DFT results

yttrium orthotantalate in I$\bar{4}$m2 | DFT-PBE | volume: 14.9 Å³ per atom [measured: YTaO4 (P2/c): volume 12.22 Å³/atom (diffraction)]
B1 common salt, uniaxial [111] strain of +1.5% | PBE+D3 | volume: 22.8 Å³ per atom [measured: unstrained NaCl (Fm-3m): volume 22.19 Å³/atom (diffraction)]
cubic perovskite CaHfO3 in Pm-3m, at 12 GPa | DFT-PBE (remark: doubtful) | hole mass (harmonic mean over directions): 1.249 m_e
SnGeSSe in Pm, (001) biaxial strain, ε = +2% | rev-vdW-DF2 | volume: 24.9 Å³ per atom
Bi$_2$FeAlO$_6$ in Amm2 | DFT-PBEsol (remark: not the ground state) | energy of formation: -1.69 eV per atom
LaCuTi$_2$O$_6$ in P4/mmm | revPBE (remark: doubtful) | mean electron mass: 0.64 electron masses
AISe in P3m1 | PBE+D3(BJ) | density of states at the Fermi level: 0.209 states/eV per atom
Bi$_2$RuAlO$_6$ in P4/mmm | DFT (r2SCAN) | density of states within about 0.2 eV of the Fermi level: 0.236 states/eV per atom
SnSi$_4$C$_5$ in R3m, (10$\bar{1}$0) biaxial strain, ε = -0.75% | DFT-PBEsol | volume: 11.3 Å³ per atom
GaAl$_2$As$_3$ in I$\bar{4}$m2 | GFN1-xTB (tight binding) | lowest optical phonon at the zone centre (negative if imaginary): 59.28 cm⁻¹
Hf3ZrO8 in Pmm2, -0.8% biaxial strain in the (100) plane | DFT-PBE | mean electron mass: 0.84 electron masses
YSc2N3 in I4/mmm, +2.4% biaxial strain in the (001) plane | rev-vdW-DF2 | volume: 13.0 Å³ per atom